Q: What does PBEsol give for PtPdTe2Se2 in P2 (2 + 2 superlattice)?
A: The density of states within about 0.4 eV of the Fermi level is 0.398 states/eV per atom.

Q: What does revTPSS give for Pb4GeCSn2 in P-4m2 (1 + 1 superlattice)?
A: The energy of formation is 0.71 eV per atom.

Q: What does PBEsol give for TaInSeS in Pmm2 (1 + 1 superlattice)?
A: The density is 7.778 g/cm³, the mean distance to the nearest neighbour is 2.588 Å, the lattice constant a is 3.338 Å, the lattice constant b is 9.014 Å, the lattice constant c is 5.773 Å and the mean distance from S to its 3 nearest neighbours is 2.454 Å.

Task: estimate the LDA result for SnGeTeSe in Cm (4 + 4 superlattice).
Answer: energy of formation -0.29 eV per atom

Q: What does HSE06@PBE give for a freestanding sheet of CdI2 (two layers, turned 180°, I over a deeper I)?
A: The calculated smallest direct gap is 3.361 eV.

Task: estimate the r2SCAN result for anatase HfO2.
Answer: calculated band gap 4.98 eV
When HfO2 (phase not stated) is measured, the band gap is 5.8 eV (approximate).

Task: estimate the rev-vdW-DF2 result for SnGe3Te2Se2 in Pm.
Answer: mean electron mass 0.19 electron masses

Task: estimate the PBE+D3 result for a freestanding sheet of BiSbTe3 (two layers, turned 180°, Te over Te).
Answer: calculated smallest direct gap 0.831 eV

Task: estimate the revPBE result for hcp Ti.
Answer: density of states within about 0.4 eV of the Fermi level 1.274 states/eV per atom

Task: estimate the LDA result for a sheet of TiSSe (two layers, parallel, S over Se).
Answer: work function 5.71 eV

Q: What does PBEsol give for MgCu2Sn in P63/mmc (remark: doubtful: it includes the strain energy of another functional's geometry)?
A: The energy of formation is -0.08 eV per atom.

Task: estimate the PET-MAD-S 1.6 (machine-learned potential) result for Ba2F2IBr in P21/m (2 + 2 superlattice).
Answer: volume 27.4 Å³ per atom

Task: estimate the PW91 result for Li2NbBiO6 in R32 (2 + 2 superlattice).
Answer: calculated band gap 1.28 eV

Task: estimate the LDA result for HfSnCl8 in P-1 (2 + 2 superlattice) (remark: doubtful).
Answer: mean electron mass 1.83 electron masses

Q: What does PBEsol give for K2SnGeSb2 in P3m1 (2 + 2 superlattice)?
A: The bulk modulus is 25 GPa.

Q: What does PBEsol give for NaLaTi2O6 in P4/mmm (remark: doubtful)?
A: The mean electron mass is 0.60 electron masses.

Q: What does PW91 give for InGa2P3 in P3m1?
A: The energy of formation is -0.34 eV per atom.

Task: estimate the PBEsol result for Ba2Ag2BiAs in P-3m1 (2 + 2 superlattice).
Answer: volume 29.4 Å³ per atom

Task: estimate the GW (G₀W₀@PBE) result for Ti2Pt2SiGe in P-4m2 (1 + 1 superlattice).
Answer: calculated band gap 1.30 eV

Q: What does LDA (VWN) give for a sheet of PbTl2GeTe2 (two layers, turned 180°, Te over Tl)?
A: The density of states within about 0.2 eV of the Fermi level is 0.122 states/eV per atom.

Q: What does SevenNet-0 (machine-learned potential) give for ZrWN2 in P-3m1?
A: The energy of formation is -0.82 eV per atom.

Q: What does PBEsol give for wurtzite GaN?
A: The volume is 11.4 Å³ per atom.
When GaN (P63mc) is measured, the volume is 11.52 Å³/atom (diffraction).

Q: What does PET-OMat-S (machine-learned potential) give for CoCuAl2 in P21?
A: The elastic Debye temperature is 486.6 K.

Q: What does PBE+D4 give for Au2AgIn in Pmm2?
A: The volume is 18.3 Å³ per atom.